Calculated properties

Experiment gives KBr (Fm-3m) a volume of 35.94 Å³/atom (diffraction). We ran PET-OMAD-S (machine-learned potential) on NaCl-type potassium bromide and found that its atomic volume is 35.1 Å³ per atom. When Al (Fm-3m) is measured, the volume is 16.60 Å³/atom (diffraction). When hcp aluminum is calculated with DFT-r2SCAN, the atomic volume is 16.0 Å³ per atom. Experimentally, CdSe (P63mc) has a volume of 28.05 Å³/atom (diffraction). When CdSe [Fm-3m] is calculated with AM05, the atomic volume is 22.6 Å³ per atom. When Mg3CdTe4 [Cm] is calculated with DFT-PBEsol, the atomic volume is 33.6 Å³ per atom. We ran DFT-PBE on In2PAs [P3m1] and found that its atomic volume is 28.0 Å³ per atom. In experiments on unstrained PtGa2 (Fm-3m), the volume is 17.21 Å³/atom (diffraction). When fluorite-type PtGa2 [Fm-3m] (-2% biaxial strain in the (110) plane) is calculated with PET-OMAD-S (machine-learned potential), the atomic volume is 17.0 Å³ per atom. In the lab, Ti (P63/mmc) shows a volume of 17.66 Å³/atom (diffraction). We ran DFT-r2SCAN on α-titanium [P6$_3$/mmc] and found that its atomic volume is 17.3 Å³ per atom. When zinc silicon nitride (ZnSiN$_2$) [R$\bar{3}$m] (biaxial ε$_∥$ = +2%, (11$\bar{2}$0) plane) is calculated with PET-OMat-S (machine-learned potential), the atomic volume is 9.1 Å³ per atom. Measurements on MgH2O2 (P-3m1) find a volume of 8.15 Å³/atom (diffraction). We ran PBE+D3(BJ) on brucite (MgH$_2$O$_2$) and found that its atomic volume is 8.0 Å³ per atom. When CdTe (F-43m) is measured, the volume is 34.01 Å³/atom (diffraction). When cadmium telluride (CdTe) is calculated with r2SCAN+D4, the atomic volume is 34.8 Å³ per atom. We ran DFT-PBE on TaRuAgAl [I$\bar{4}$m2] and found that its atomic volume is 16.0 Å³ per atom. When NaTlSe$_2$ [R$\bar{3}$m] is calculated with r2SCAN+rVV10, the atomic volume is 24.9 Å³ per atom. We ran DFT-PBE on InScN$_2$ [R3m] and found that its atomic volume is 15.3 Å³ per atom. Measurements on LiC (Immm) at ambient pressure find a volume of 11.99 Å³/atom (diffraction). We ran PET-OMat-S+D3(BJ) (machine-learned potential) on LiC [Immm] (at 4 GPa) and found that its atomic volume is 10.3 Å³ per atom. We ran DFT-r2SCAN on NbAlC$_2$ [P3m1] and found that its atomic volume is 12.5 Å³ per atom. When Cd (P63/mmc) is measured, the volume is 21.59 Å³/atom (diffraction). When hcp cadmium is calculated with vdW-DF-C09, the atomic volume is 20.4 Å³ per atom.